[r2SCAN] HfFe5 in P63mc: volume = 13.4 Å³ per atom
[r2SCAN] KSH in P21/m: volume = 23.1 Å³ per atom
[PBE] Mn2Hf2Ta2O11 in C2/m: volume = 13.8 Å³ per atom
[r2SCAN] La2NH3 in R3m: volume = 16.1 Å³ per atom
[r2SCAN] LiFePd2 in Fm-3m: volume = 13.4 Å³ per atom
[r2SCAN] Li4Ag2F11 in Amm2: volume = 12.0 Å³ per atom
[r2SCAN+U] LiMn2AsO6 in P1: volume = 10.0 Å³ per atom
[r2SCAN] Ba2CuNbO6 in R-3m: volume = 13.8 Å³ per atom
[r2SCAN] KOH·4H2O in Cmm2: volume = 8.0 Å³ per atom [experiment: KH9O5 (P21/c): volume = 9.34 Å³/atom (diffraction)]
[r2SCAN] AgYF4 in P3: volume = 12.8 Å³ per atom
[r2SCAN] LiFeS2 in P3m1: volume = 19.9 Å³ per atom
[r2SCAN+D4] CuNbBr6 in R-3: volume = 26.3 Å³ per atom
[r2SCAN] Na3LuF6 in R-3: volume = 14.7 Å³ per atom
[r2SCAN] CoNiGe in P63/mmc, spin-unpolarized: volume = 11.3 Å³ per atom
[r2SCAN] ThFe3Al2 in Cmmm: volume = 16.6 Å³ per atom
[r2SCAN] MnCo2P in Fm-3m: volume = 10.9 Å³ per atom